Simulation summary

According to HISS, Al at the Pb position in Pb3Zn3V2TeO14 (P321) (on 1 of 6 sublattice sites) has a calculated largest energy gap near the Fermi level of 3.202 eV, a calculated HOMO-LUMO energy gap ΔEHL of 1.397 eV, a total magnetization of the cell of 1 μB and a maximum site-projected spin moment of 0.174 μB. Experiment gives undoped Pb3Zn3V2TeO14 (trigonal, P321) a band gap of 3.68 eV. At the HISS level, Ca2ZrPbO6 (R3) shows a calculated largest energy gap near the Fermi level of 4.874 eV and a calculated HOMO-LUMO energy gap ΔEHL of 4.874 eV. At the RS-DDH level, Cd at the Hg position in Ag2HgI4 (I-42m) (on 1 of 8 sublattice sites) shows a calculated largest energy gap near the Fermi level of 2.840 eV and a calculated HOMO-LUMO energy gap ΔEHL of 2.840 eV. In experiments on Ag2HgI4 (I-4), the band gap is 2.45 eV (nanostructure, diffuse reflectance). According to vdW-DF-cx, neutral antisite Se on the Sn sublattice (site 3 of 3) in HfSn3S3Se5 (P3m1) (36-atom supercell) has a calculated largest energy gap near the Fermi level of 0.424 eV and a calculated HOMO-LUMO energy gap ΔEHL of 0.424 eV. According to HISS, PrSF (P4/nmm) has a calculated largest energy gap near the Fermi level of 2.578 eV, a calculated HOMO-LUMO energy gap ΔEHL of 2.578 eV and a maximum site-projected spin moment of 1.945 μB. In the lab, it shows an optical gap of 2.6 eV (tetragonal, PbFCl type, diffuse reflectance). According to vdW-DF2, a sheet of MgSn4ZnO6 has a calculated largest energy gap near the Fermi level of 2.242 eV and a calculated HOMO-LUMO energy gap ΔEHL of 2.242 eV. At the HSE06 level, Re at the P position in CuPN2 (I-42d) (on 1 of 10 sublattice sites) shows a calculated largest energy gap near the Fermi level of 1.387 eV and a calculated HOMO-LUMO energy gap ΔEHL of 1.387 eV. According to PBEsol, Sn at the Pb position in PbCd2Te3 (Pmn2_1) (on 1 of 4 sublattice sites) has a calculated largest energy gap near the Fermi level of 1.105 eV and a calculated HOMO-LUMO energy gap ΔEHL of 1.105 eV. At the HSE06 level, P at the Si position (next to 2 Ge and 2 Si) in Ge3Si5 (P-4m2) (on 1 of 20 sublattice sites) shows a calculated largest energy gap near the Fermi level of 0.770 eV and a calculated HOMO-LUMO energy gap ΔEHL of 0.000 eV. According to DD-r2SCANH, ZrGeO4 (I41/a) has a calculated largest energy gap near the Fermi level of 6.738 eV and a calculated HOMO-LUMO energy gap ΔEHL of 6.738 eV. According to DD-r2SCANH, a neutral vacancy on the Cl sublattice in elpasolite Cs2NaFeCl6 (30-atom supercell) (remark: doubtful) has a calculated largest energy gap near the Fermi level of 1.498 eV. Experimentally, Cs2NaFeCl6 (Fm-3m) has an optical gap of 2.48 eV (at 90 K, by optical absorption, on a single crystal). At the DD-r2SCANH level, Se at the S position (site 2 of 2) in Ag2Al2S3Te (C2) (5.56% Se-doped) (remark: doubtful: differences from other cells or methods may come from unequal k-meshes, smearings or other settings) shows a calculated largest energy gap near the Fermi level of 3.099 eV and a calculated HOMO-LUMO energy gap ΔEHL of 3.099 eV. At the DD-PBE0 level, Sc2Al3N5 (Imm2) shows a calculated largest energy gap near the Fermi level of 4.162 eV and a calculated HOMO-LUMO energy gap ΔEHL of 4.162 eV. According to HSE06, Si at the Al position in Ga5AlSb6 (Pmm2) (on 1 of 4 sublattice sites) has a calculated largest energy gap near the Fermi level of 0.737 eV and a calculated HOMO-LUMO energy gap ΔEHL of 0.000 eV. According to r2SCAN, a neutral Cu interstitial in hexagonal LaPO4 (36-atom supercell) (remark: doubtful) has a calculated largest energy gap near the Fermi level of 1.168 eV. As measured, undoped LaPO4 (P21/c) has a band gap of 8.7 eV. According to HSE06, Gd at the La position in orthorhombic LaTaO4 (on 1 of 4 sublattice sites) has a calculated largest energy gap near the Fermi level of 4.961 eV, a calculated HOMO-LUMO energy gap ΔEHL of 4.961 eV, a total magnetization of the cell of 7 μB and a maximum site-projected spin moment of 6.926 μB.